{"compound": "tetragonal La-Cu-Al compound LaCuAl6", "space_group": "No. 123", "method": "r2SCAN-L", "volume per atom [Å³ per atom]": 19.0}
{"compound": "rhombohedral Ca2HgZnTe4 (calcium mercury zinc telluride)", "space_group": "No. 160", "method": "r2SCAN", "volume per atom [Å³ per atom]": 37.6}
{"compound": "TlSb2O4Br", "space_group": "P4/mmm", "method": "vdW-DF", "volume per atom [Å³ per atom]": 18.4}
{"compound": "orthorhombic W-Mo-Ru-Pt compound W2Mo2Ru3Pt", "space_group": "No. 35", "method": "optB88-vdW", "volume per atom [Å³ per atom]": 15.1}
{"compound": "orthorhombic KNa2P (potassium sodium phosphide)", "space_group": "No. 59", "system": "-0.75% biaxial strain in the (001) plane", "method": "PBEsol", "volume per atom [Å³ per atom]": 27.4}
{"compound": "tetragonal Sr2PtH4 (strontium platinum hydride)", "space_group": "No. 139", "system": "+1% biaxial strain in the (001) plane", "method": "vdW-DF3-opt1", "volume per atom [Å³ per atom]": 14.3}
{"compound": "cubic TiPtSi (titanium platinum silicide)", "space_group": "No. 216", "system": "at 4 GPa", "method": "LDA", "volume per atom [Å³ per atom]": 15.9}
{"compound": "tetragonal BeHg4Se5 (beryllium mercury selenide)", "space_group": "No. 82", "system": "-1% biaxial strain in the (001) plane", "method": "r2SCAN", "volume per atom [Å³ per atom]": 26.2}
{"compound": "rhombohedral Pb3Zn2S3Te2", "space_group": "No. 160", "method": "PBEsol", "volume per atom [Å³ per atom]": 24.2}
{"compound": "trigonal Cd2HgSe3 (cadmium mercury selenide)", "space_group": "No. 156", "method": "vdW-DF3-opt1", "volume per atom [Å³ per atom]": 28.5}
{"compound": "Zn4S3Se", "space_group": "P-4m2", "system": "at 16 GPa", "method": "AM05", "volume per atom [Å³ per atom]": 17.2}
{"compound": "PbGe3", "space_group": "P-4m2", "method": "PBEsol", "volume per atom [Å³ per atom]": 27.0}
{"compound": "Mn2Al", "space_group": "I4/mcm", "method": "PBEsol", "remark": "not the ground state; doubtful", "volume per atom [Å³ per atom]": 12.1}
{"compound": "CaZnVO4", "space_group": "Imma", "method": "r2SCAN", "volume per atom [Å³ per atom]": 12.2}
{"compound": "hexagonal CrSe (chromium selenide)", "space_group": "No. 194", "method": "MACE-MPA-0 (machine-learned potential)", "volume per atom [Å³ per atom]": 19.1, "expt.": "volume = 17.97 Å³/atom (diffraction)"}
{"compound": "tetragonal Sr-Sc-Sn compound SrScSn", "space_group": "No. 129", "method": "vdW-DF-cx", "volume per atom [Å³ per atom]": 30.7}
{"compound": "CdGaAsSe", "space_group": "R3m", "method": "PBEsol", "volume per atom [Å³ per atom]": 25.2}
{"compound": "monoclinic AlIn3N2PAs", "space_group": "No. 6", "method": "PBEsol", "volume per atom [Å³ per atom]": 19.0}
{"compound": "Pt2Pd3", "space_group": "I4/mmm", "system": "+1% biaxial strain in the (110) plane", "method": "r2SCAN", "volume per atom [Å³ per atom]": 15.1}
{"compound": "cubic Mg-Ti-Ir-Zn compound MgTiIrZn", "space_group": "No. 216", "method": "r2SCAN", "volume per atom [Å³ per atom]": 15.1}
{"compound": "orthorhombic Ba3Mg4O7 (barium magnesium oxide)", "space_group": "No. 71", "method": "PBEsol", "volume per atom [Å³ per atom]": 16.2}
{"compound": "orthorhombic LuSeF", "space_group": "No. 63", "method": "PBEsol", "volume per atom [Å³ per atom]": 20.1}
{"compound": "orthorhombic Bi2Se2Te", "space_group": "No. 71", "method": "rev-vdW-DF2", "volume per atom [Å³ per atom]": 33.5, "expt.": "Bi2Se2Te (R-3m): volume = 29.43 Å³/atom (diffraction)"}
{"compound": "hexagonal CuRhO2 (copper rhodium oxide)", "space_group": "No. 194", "method": "PET-MAD-S 1.6 (machine-learned potential)", "volume per atom [Å³ per atom]": 11.7, "expt.": "CuRhO2 (R-3m): volume = 11.71 Å³/atom (diffraction)"}
{"compound": "Al2NP", "space_group": "R3m", "system": "-4.5% biaxial strain in the (0001) plane", "method": "N12", "volume per atom [Å³ per atom]": 13.5}
{"compound": "MgGeTe2", "space_group": "R-3m", "method": "PET-OMat-S (machine-learned potential)", "volume per atom [Å³ per atom]": 27.1}
{"compound": "tetragonal LaFeC (lanthanum iron carbide)", "space_group": "No. 129", "method": "PBEsol", "volume per atom [Å³ per atom]": 16.6}
{"compound": "Sc3Ir2Ag", "space_group": "P4/mmm", "method": "PBEsol", "volume per atom [Å³ per atom]": 17.3}
{"compound": "monoclinic Lu-Pt-Al-Ga compound Lu4Pt4AlGa", "space_group": "No. 12", "method": "r2SCAN", "volume per atom [Å³ per atom]": 19.7}
{"compound": "tetragonal In4PAs2Sb", "space_group": "No. 115", "method": "r2SCAN", "volume per atom [Å³ per atom]": 29.4}
{"compound": "TaVGe", "space_group": "Imma", "method": "N12", "volume per atom [Å³ per atom]": 14.7}
{"compound": "rhombohedral AgCuF6 (silver copper fluoride)", "space_group": "No. 148", "system": "+2.4% biaxial strain in the (11-20) plane", "method": "r2SCAN", "volume per atom [Å³ per atom]": 12.9}